At the MACE-MPA-0 (machine-learned potential) level, orthorhombic MnPd₅ in No. 65 shows a bulk modulus of 142 GPa.
According to AM05, LaP2 in Fm-3m has a volume of 25.2 Å³ per atom. Experiment gives LaP2 (Cc) a volume of 22.77 Å³/atom (diffraction).
At the r2SCAN+D3(BJ) level, monoclinic Hf₂VSe₄Te₂ in No. 8 shows a volume of 25.5 Å³ per atom.
According to DFT-HSE06, monoclinic KO₃I in No. 11 has a calculated band gap of 4.15 eV. Measurements on KO3I (P1) find an optical gap of 4.02 eV (single crystal, 298 K, optical absorption edge).
According to DFT-PBEsol, tetragonal NaLaSi₂O₆ in No. 123 has a lowest optical phonon at the zone centre (negative if imaginary) of 156.1 cm⁻¹.
At the HSE03 level, hexagonal SrAg₂ in No. 191 shows a density of states within about 0.2 eV of the Fermi level of 0.342 states/eV per atom and a mean Fermi velocity of 8.416 10⁵ m/s.
At the DFT-PBEsol level, Cr2B in I4/mcm (at 3 GPa) shows a density of states within about 0.2 eV of the Fermi level of 0.852 states/eV per atom.
According to WC, orthorhombic PbGeSi₃ in No. 44 has a density of states within about 0.2 eV of the Fermi level of 0.041 states/eV per atom.
At the DFT-PBEsol level, trigonal Fe₂Pt₇ in No. 162 shows a volume of 14.4 Å³ per atom.
At the rev-vdW-DF2 level, rhombohedral Sb₈Se₉ in No. 166 (+1% equibiaxial strain in (0001)) shows a volume of 27.8 Å³ per atom.
According to DFT-PBEsol, GaAl4PAs4 in R3m has a hole mass (harmonic mean over directions) of 0.219 m_e.
According to GW (G₀W₀@HSE06), CsScTe2 in P63/mmc has a calculated smallest direct gap of 2.690 eV.
At the mTASK level, tetragonal C₃H₉In in No. 86 (at 4.5 gigapascals) shows a calculated band gap of 5.54 eV.
According to DFT (LDA), triclinic C₆H₂B₂Cl₂Se₄ in No. 2 (-2% equibiaxial strain in (001)) has an electron effective mass of 1.32 electron masses.
At the r2SCAN+D3(BJ) level, C6Cl4O2 in P21/c (at 1.5 GPa) shows a hole mass (harmonic mean over directions) of 2.014 m_e.
At the DFT-r2SCAN level, monoclinic W₅Mo₇ in No. 10 (-1% equibiaxial strain in (001)) shows a longest distance from Mo to its first shell of neighbours of 2.763 Å and a strain normal to the (001) plane of 0.926 %.
According to DFT-r2SCAN, orthorhombic ZrTiSi₂ in No. 25 (at 9 gigapascals) has a lattice constant a of 3.712 Å, a lattice constant b of 7.646 Å, a lattice constant c of 8.578 Å, a density of 5.326 g/cm³, a mean distance to the nearest neighbour of 2.646 Å and a shortest distance from Ti to its first shell of neighbours of 2.602 Å.
According to DFT-r2SCAN, monoclinic Mg₂SnCdSe₄ in No. 12 (-0.75% equibiaxial strain in (010)) has a volume of 22.7 Å³ per atom.
At the BLYP level, tetragonal K₂Mg₂SbBi in No. 99 shows a volume of 34.9 Å³ per atom.
According to DFT-PBEsol, triclinic Ti₄CoNi₃ in No. 2 (ordering with P-1 symmetry, 50% of pairs unlike) has a formation energy of -0.42 eV per atom.
At the MS-PBEl level, monoclinic AgCdSbSe₂ in No. 11 shows a volume of 26.1 Å³ per atom.
According to SOGGA11, rhombohedral MgLa₂CoO₆ in No. 148 (+1.6% axial strain along [0001] at fixed cross-section) has a density of states within about 0.2 eV of the Fermi level of 0.599 states/eV per atom, a spin polarisation near the Fermi level of -99.81 %, a largest spin moment on one atom of 0.750 μB, an energy relative to the unstrained cell of 1.757 meV/atom and a uniaxial stress, positive in tension of 3.561 GPa.
According to AM05, trigonal Sn₄Zn₄Se₇Te in No. 156 (at the lattice parameters of Hg₄Zn₄Se₇Te) has a density of states within about 0.4 eV of the Fermi level of 0.159 states/eV per atom.
According to OFR2, monoclinic HfZrI₄Cl₂ in No. 5 (ε_biax = +2% in the (001) plane, all other strains zero) has a calculated band gap of 0.00 eV.